Q: What does vdW-DF-cx give for a two-dimensional structure of NbSSe (space group No. 160) (1L) (remark: doubtful: it includes the strain energy of another functional's geometry)?
A: The E_f is -1.00 eV atom⁻¹.

Task: estimate the GGA-PBE result for the neutral sulfur vacancy in hawleyite (CdS) (supercell of 32 atoms).
Answer: mean radial displacement of the defect's first coordination shell (positive outward) -0.281 angstrom and largest displacement of a host atom 0.535 angstrom

Q: What does r²SCAN give for a neutral yttrium-on-indium antisite in Y3InC (space group No. 221) (35 atoms per supercell, pure elements as reference)?
A: The energy of formation is 3.98 eV.

Q: What does MACE-MPA-0 (machine-learned potential) give for the neutral aluminum vacancy in RuNiAl2 (space group No. 123) (32 atoms per supercell, pure elements as reference)?
A: The energy of formation is 3.35 eV.

Task: estimate the GGA-PBEsol result for phosphorus substituting for arsenic in SrAgNiAs2 (space group No. 119) (25% P-doped, under +2% (001) epitaxial strain).
Answer: electronic DOS in a window of about ±0.4 eV centered on the Fermi energy 0.360 states/eV per atom

Task: estimate the r²SCAN result for In4PAs3 (space group No. 6).
Answer: volume 27.8 Å³/atom

Task: estimate the rVV10 result for tungsten substituting for niobium in VNbS4 (space group No. 187) (1 of 4 replaced).
Answer: electronic DOS in a window of about ±0.4 eV centered on the Fermi energy 0.512 states/eV per atom, DOS spin polarization near EF -17.98 %, total spin moment ms of the cell 3.787 μB and highest spin moment of any atom 0.892 μB

Q: What does PW91 give for InNbO4(001) (space group No. 13) (5.2 Å slab)?
A: The electron affinity χ is 4.68 eV.

Q: What does GGA-PBE give for a substitutional strontium dopant in body-centered cubic K (1 of 32 replaced)?
A: The lattice parameter along the a axis is 5.224 angstrom, the mean distance between the dopant and its 8 nearest neighbours is 4.504 angstrom and the lattice volume change on a per-atom basis is -0.890 %.

Q: What does DFT-LDA give for SnSi2GeO8 (space group C2)?
A: The electron effective mass is 0.60 mₑ.

Task: estimate the GGA-PBEsol result for the (010) surface of PbZnS2 (space group Cm) (7.6 Å film) (remark: doubtful: the cells may differ in a second way, such as a distortion that only some of them made, so their differences needn't come from the stated change).
Answer: mean nearest-neighbour (NN) spacing 2.408 angstrom, slab thickness d between the centres of the outermost atoms 7.189 angstrom and shortest interatomic distance 2.229 angstrom

Task: estimate the GGA-PBEsol result for FeNiP4 (space group No. 10).
Answer: E_f -0.57 eV atom⁻¹

Q: What does GGA-PBE give for a neutral N vacancy (next to 3 Al and 1 In) in InAlN2 (space group P3m1) (under +1.5% of biaxial strain in the (0001) plane (on the ordered crystal's own axes), 36-atom cell, from the pure elements)?
A: The energy of formation is 3.26 eV.

Q: What does PBE+D3(BJ) give for Ga2SeS (space group No. 160)?
A: The lattice parameter along the a axis is 3.695 angstrom, the c-axis length is 23.46 angstrom, the crystal density is 4.499 g/cm^3, the mean nearest-neighbour (NN) spacing is 2.419 angstrom and the average interlayer spacing is 7.821 angstrom.

Q: What does GGA-PBEsol give for α-ThSi2-type LaSi2(100) (space group No. 141) (10.7 Å slab)?
A: The mean nearest-neighbour (NN) spacing is 2.580 angstrom, the slab thickness d between the centres of the outermost atoms is 8.527 angstrom and the shortest interatomic distance is 2.324 angstrom.

Q: What does DFT-LDA give for SnGe2S3(11-20) (space group No. 156) (7.7 Å slab)?
A: The valence band maximum below the vacuum level is 5.09 eV.

Q: What does GGA-PBE give for a neutral Sn vacancy (site 3 of 3) in SnSiGe2 (space group P1) (24-atom cell, from the pure elements) (remark: doubtful)?
A: The energy of formation is 2.12 eV.

Task: estimate the PBE+D3(BJ) result for a neutral sulfur-on-aluminum antisite (next to 1 Al and 3 Se) in Al2SeS (space group No. 187) (supercell of 72 atoms).
Answer: mean radial displacement of the defect's first coordination shell (positive outward) 0.041 angstrom and largest displacement of a host atom 0.559 angstrom

Experimentally, Si3N4 (amorphous) has a band gap of 5.0 eV (approximate value).
Task: estimate the GLLB-SC result for β-Si3N4 (space group P63/m).
Answer: calculated Eg 7.15 eV

Experiment gives HfC (Fm-3m) a = 4.64 Å (powder, X-ray diffraction).
Task: estimate the r²SCAN result for rock-salt HfC.
Answer: lattice parameter along the a axis 4.641 angstrom

Q: What does PET-MAD-S 1.6 (machine-learned potential) give for Mg2SnSiN4 (space group No. 82)?
A: The lowest optical phonon frequency at Γ (imaginary shown as negative) is 235.7 cm-1.

Task: estimate the GGA-PBEsol result for In2AlAs2Sb (space group Imm2) (remark: doubtful).
Answer: θD from elastic constants 248.3 K

Task: estimate the optB88-vdW result for a two-dimensional structure of Sb2S3 (space group No. 166) (1L).
Answer: electron effective mass 0.16 mₑ

Task: estimate the r²SCAN result for Sn7S2Se5 (space group C2/m) (remark: doubtful: it includes the strain energy of another functional's geometry).
Answer: E_f -0.41 eV atom⁻¹